Simulation summary

KAg2SbS4 (space group I-42m) | r2SCANh | formation energy -0.52 eV per atom
tetragonal LaCuOS (space group P4/nmm, #129) | r2SCAN+rVV10 | theoretical least direct gap 1.91 eV [measured: band gap = 3.14 eV (tetragonal, direct)]
NaCaB5O6(OH)6·5H2O (space group P-1) | optB88-vdW | isotropic shear modulus 19.6 GPa | isotropic Young's modulus 50.9 GPa | isotropic Poisson's ratio 0.298 | elastic constant C11 83.9 GPa | elastic constant C12 20.7 GPa | elastic constant C13 23.2 GPa
CuSiO3·H2O (space group R-3) | r2SCAN0 | bulk modulus 105 GPa
beryllonite (NaBePO4) (space group P21/c), on the r2SCAN+rVV10 structure | r2SCAN (remark: of the electrons alone, at long wavelengths) | refractive index 1.56 | birefringence 0.0104 [measured: refractive index = 1.55 (beryllonite, at 589 nm, mean over polarisations), size of the birefringence = 0.009 (beryllonite, single crystal, at 589 nm)]
monoclinic CsSbS2 (space group P2_1/c, #14) | HSE06+D3 | theoretical least direct gap 2.83 eV
AsSeI (space group P21/c) | HSE06 | lattice constant a 9.694 Å | lattice constant b 4.322 Å | lattice constant c 13.894 Å | cell angle β 134.75 degrees
cubic PtAs2 (space group Pa-3, #205) | r2SCAN | formation energy -0.59 eV per atom [measured: formation enthalpy = -176 kJ/mol (give or take 0.051, at 298 K, from decomposition pressures by torsion effusion)]
tetragonal MnSn2 (space group I4/mcm, #140) | vdW-DF-cx | net magnetic moment 0.70 μB per atom
orthorhombic HgCdSBr (space group Cmmm, #65) | r2SCAN | formation energy -0.36 eV per atom
tetragonal PtHg (space group P4/mmm, #123) | r2SCAN+rVV10 | formation energy -0.04 eV per atom
cubic MgS (space group F-43m, #216) | HSEsol | formation energy -1.57 eV per atom [measured: MgS (Fm-3m): formation enthalpy = -346 kJ/mol (298.15 K)]
scheelite-type SrMoO4 | revPBE+D3 | electronic permittivity 3.58
CuAl2-type FeGe2 | r2SCAN | volume 14.3 Å³ per atom
cubic CsPbCl3 (space group Pm-3m) | LAK | isotropic shear modulus 9.63 GPa | isotropic Young's modulus 25.7 GPa | isotropic Poisson's ratio 0.333 | elastic constant C11 58.6 GPa | elastic constant C12 9.2 GPa | elastic constant C13 9.2 GPa [measured: shear modulus = 5.67 GPa (cubic perovskite, single crystal, 323 K, isotropic Hill average from single-crystal elastic constants, ultrasonic pulse), Poisson's ratio = 0.373 (cubic perovskite, single crystal, 323 K, isotropic Hill average from single-crystal elastic constants, ultrasonic pulse)]
brucite Mg(OH)2 | HSE06 | lattice constant a 3.150 Å | lattice constant c 4.797 Å [measured: a = 3.12, c = 4.73 Å (CdI2 type (C6))]
monoclinic NaV2O4 (space group C2/c, #15) | optB88-vdW | volume 11.3 Å³ per atom [measured: volume = 11.58 Å³/atom (293 K, diffraction)]
hexagonal AlTi4N3 (space group P6_3/mmc, #194) | r2SCAN+rVV10 | formation energy -1.70 eV per atom
B1 TiC | SCAN | lattice constant a 4.320 Å [measured: a = 4.329 Å (face-centred cubic)]
monoclinic Tl2CeP2S7 (space group P2_1/c, #14) | vdW-DF-cx | theoretical band gap 0.09 eV
orthorhombic Ca10Ge16B6O51 (space group Pba2, #32) | r2SCANh | theoretical band gap 4.82 eV
cubic Laves phase GdAl2 | LAK | isotropic shear modulus 69.0 GPa | isotropic Young's modulus 162 GPa | isotropic Poisson's ratio 0.178 | elastic constant C11 184 GPa | elastic constant C12 33.8 GPa | elastic constant C13 33.8 GPa [measured: C11 = 161 GPa, C12 = 34.92 GPa (4 K, measured elastic constants)]
1T-TiS2 (space group P-3m1, #164) | r2SCAN+D4 | volume 19.5 Å³ per atom [measured: volume = 19.14 Å³/atom (diffraction)]
CdI2-type VCl2 (space group P-3m1) | r2SCAN0 | theoretical band gap 5.94 eV
Ag6Mo10O33 (space group P-1) | RPBE (remark: it relaxed far from the starting structure) | lattice constant a 7.740 Å | lattice constant b 9.376 Å | lattice constant c 14.081 Å | cell angle α 81.82 degrees | cell angle β 88.51 degrees | cell angle γ 84.71 degrees
monoclinic CoPS3 (space group C2/m, #12) | r2SCAN | spin moment of Co 2.46 μB [measured: ordered moment = 3.5 μB (monoclinic layered, single crystal, for Co, 10 K, single-crystal neutron diffraction)]
rhombohedral CsGeBr3 (space group R3m), on the r2SCAN+rVV10 structure | B3LYP | theoretical least direct gap 2.04 eV
rock-salt CoO (space group Fm-3m) | PBE | volume 9.2 Å³ per atom [measured: volume = 9.71 Å³/atom (diffraction)]
B2 YIr (space group Pm-3m, #221) | PBEsol | volume 19.4 Å³ per atom [measured: volume = 19.65 Å³/atom (diffraction)]
UAl3 (space group Pm-3m) | revTPSS (remark: in its own antiferromagnetic order) | net magnetic moment 0.00 μB per atom
cubic PrH2 | LAK | formation energy -0.72 eV per atom [measured: formation enthalpy = -47.4 kcal/mol, or -0.685 eV/atom (298 K)]
alpha-PdSn2 | HSEsol | formation energy -0.47 eV per atom [measured: formation enthalpy = -150 kJ/mol (at 300 K, by direct drop calorimetry)]